First-principles data

| formula | space group | case | functional | remark | result | observed |
|---|---|---|---|---|---|---|
| tetragonal ZrMoN$_2$ | P4/mmm | - | MACE-MPA-0 (machine-learned potential) | - | polycrystalline shear modulus in the Voigt-Reuss-Hill approximation 91.30 GPa; E$_{VRH}$ 247.3 GPa; elastic modulus C$_{11}$ 395.8 GPa; elastic modulus C$_{12}$ 289.8 GPa; elastic modulus C$_{13}$ 155.2 GPa; elastic modulus C$_{33}$ 553.1 GPa | - |
| CaAuAs | P63/mmc | - | GGA-PBEsol | - | polycrystalline shear modulus in the Voigt-Reuss-Hill approximation 33.43 GPa; E$_{VRH}$ 86.43 GPa; elastic modulus C$_{11}$ 164.8 GPa; elastic modulus C$_{12}$ 90.73 GPa; elastic modulus C$_{13}$ 28.00 GPa; elastic modulus C$_{33}$ 77.59 GPa | - |
| cubic Sn | Fd$\bar{3}$m | at p = 8 GPa | GGA-PBE | - | polycrystalline shear modulus in the Voigt-Reuss-Hill approximation 23.91 GPa; E$_{VRH}$ 64.25 GPa; elastic modulus C$_{11}$ 89.75 GPa; elastic modulus C$_{12}$ 57.70 GPa; elastic modulus C$_{44}$ 31.27 GPa | Sn (Fd-3m) at ambient pressure: C11 = 69 GPa (inelastic neutron scattering), C44 = 36.2 GPa (inelastic neutron scattering); Sn (I41/amd) at ambient pressure: shear modulus = 20.8 GPa (polycrystal, rolled), Young's modulus = 49.9 GPa (cast); Sn (gray tin, Fd-3m) at ambient pressure: C12 = 29.3 GPa |
| orthorhombic GeTi$_2$O$_6$ | C222 | - | rigid-ion Morse (force field) | - | polycrystalline shear modulus in the Voigt-Reuss-Hill approximation 18.59 GPa; E$_{VRH}$ 52.45 GPa; polycrystalline Poisson's ratio ν (Hill average) 0.411; longitudinal acoustic velocity (polycrystalline average) 6.814 km/s; transverse elastic wave velocity in the polycrystal 2.654 km/s; Debye temperature from elastic wave velocities 338.8 K | - |
| trigonal MoWCrN$_3$ | P3m1 | - | MACE-MPA-0 (machine-learned potential) | - | polycrystalline shear modulus in the Voigt-Reuss-Hill approximation 167.3 GPa; E$_{VRH}$ 437.8 GPa; elastic modulus C$_{11}$ 599.1 GPa; elastic modulus C$_{12}$ 292.8 GPa; elastic modulus C$_{13}$ 227.5 GPa; elastic modulus C$_{33}$ 741.9 GPa | - |
| orthorhombic PtPd$_2$Ni | Pmm2 | - | PET-OMat-S (machine-learned potential) | - | polycrystalline shear modulus in the Voigt-Reuss-Hill approximation 54.80 GPa; E$_{VRH}$ 149.7 GPa; polycrystalline Poisson's ratio ν (Hill average) 0.365; longitudinal acoustic velocity (polycrystalline average) 4.377 km/s; transverse elastic wave velocity in the polycrystal 2.015 km/s; Debye temperature from elastic wave velocities 278.2 K | - |
| monoclinic W$_3$TaSi$_8$ | P2/m | - | PET-OMAD-S (machine-learned potential) | - | polycrystalline shear modulus in the Voigt-Reuss-Hill approximation 156.3 GPa; E$_{VRH}$ 373.9 GPa; polycrystalline Poisson's ratio ν (Hill average) 0.196; longitudinal acoustic velocity (polycrystalline average) 6.518 km/s; transverse elastic wave velocity in the polycrystal 4.009 km/s; Debye temperature from elastic wave velocities 551.6 K | - |
| wurtzite InN | - | - | rev-vdW-DF2 | doubtful | polycrystalline shear modulus in the Voigt-Reuss-Hill approximation 50.54 GPa; E$_{VRH}$ 133.4 GPa; elastic modulus C$_{11}$ 197.6 GPa; elastic modulus C$_{12}$ 97.71 GPa; elastic modulus C$_{13}$ 77.82 GPa; elastic modulus C$_{33}$ 211.5 GPa | C12 = 104 GPa (wurtzite, 300 K); InN (P63mc): C11 = 225 GPa (film, grazing-incidence inelastic x-ray scattering), C13 = 108 GPa (film, grazing-incidence inelastic x-ray scattering), C33 = 265 GPa (film, grazing-incidence inelastic x-ray scattering) |
| trigonal Cu$_2$InScO$_4$ | P$\bar{3}$m1 | - | GGA-PBE | - | polycrystalline shear modulus in the Voigt-Reuss-Hill approximation 40.92 GPa; E$_{VRH}$ 110.9 GPa; elastic modulus C$_{11}$ 182.7 GPa; elastic modulus C$_{13}$ 94.58 GPa; elastic modulus C$_{44}$ 19.29 GPa | - |
| ScRh5 | P6/mmm | - | MACE-MPA-0 (machine-learned potential) | - | polycrystalline shear modulus in the Voigt-Reuss-Hill approximation 62.61 GPa; E$_{VRH}$ 167.3 GPa; elastic modulus C$_{11}$ 242.9 GPa; elastic modulus C$_{12}$ 128.6 GPa; elastic modulus C$_{13}$ 115.7 GPa; elastic modulus C$_{33}$ 337.0 GPa | - |
| rhombohedral Ga$_4$AlIn$_3$Sb$_8$ | R3m | - | MACE-MPA-0 (machine-learned potential) | - | polycrystalline shear modulus in the Voigt-Reuss-Hill approximation 21.82 GPa; E$_{VRH}$ 56.51 GPa; elastic modulus C$_{11}$ 80.71 GPa; elastic modulus C$_{12}$ 30.86 GPa; elastic modulus C$_{13}$ 25.53 GPa; elastic modulus C$_{33}$ 87.67 GPa | - |
| tetragonal MgFeTe$_2$ | P$\bar{4}$m2 | - | MACE-MPA-0 (machine-learned potential) | not the ground state | polycrystalline shear modulus in the Voigt-Reuss-Hill approximation 14.26 GPa; E$_{VRH}$ 38.40 GPa; elastic modulus C$_{11}$ 66.79 GPa; elastic modulus C$_{12}$ 26.01 GPa; elastic modulus C$_{13}$ 34.53 GPa; elastic modulus C$_{33}$ 51.77 GPa | - |
| ScAl3O6 | R3 | - | r²SCAN | - | polycrystalline shear modulus in the Voigt-Reuss-Hill approximation 127.6 GPa; E$_{VRH}$ 322.7 GPa; elastic modulus C$_{11}$ 434.8 GPa; elastic modulus C$_{12}$ 177.2 GPa; elastic modulus C$_{13}$ 116.5 GPa | - |
| cubic PbTiO$_3$ | Pm$\bar{3}$m | Pmmm initial structure | GGA-PBE | - | polycrystalline shear modulus in the Voigt-Reuss-Hill approximation 91.02 GPa; E$_{VRH}$ 232.2 GPa; energy difference ΔE with respect to the P4mm phase 41.22 meV atom⁻¹; polycrystalline Poisson's ratio ν (Hill average) 0.276; longitudinal acoustic velocity (polycrystalline average) 6.041 km/s | PbTiO3 (P4mm): Young's modulus = 81 GPa (298 K); PbTiO3 (phase not stated): Poisson's ratio = 0.2 (approximate, ceramic with PbTiO3 main phase) |
| trigonal Ce$_2$SnO$_6$ | P$\bar{3}$m1 | - | MACE-MPA-0+D3(BJ) (machine-learned potential) | - | polycrystalline shear modulus in the Voigt-Reuss-Hill approximation 67.03 GPa; E$_{VRH}$ 179.3 GPa; elastic modulus C$_{11}$ 264.5 GPa; elastic modulus C$_{12}$ 128.6 GPa; elastic modulus C$_{13}$ 157.6 GPa; elastic modulus C$_{33}$ 241.2 GPa | - |
| rhombohedral Mn$_2$Co$_4$GaSn | R$\bar{3}$m | - | MACE-MPA-0 (machine-learned potential) | - | polycrystalline shear modulus in the Voigt-Reuss-Hill approximation 79.85 GPa; E$_{VRH}$ 206.2 GPa; elastic modulus C$_{11}$ 310.3 GPa; elastic modulus C$_{12}$ 107.1 GPa; elastic modulus C$_{13}$ 78.07 GPa; elastic modulus C$_{33}$ 335.0 GPa | - |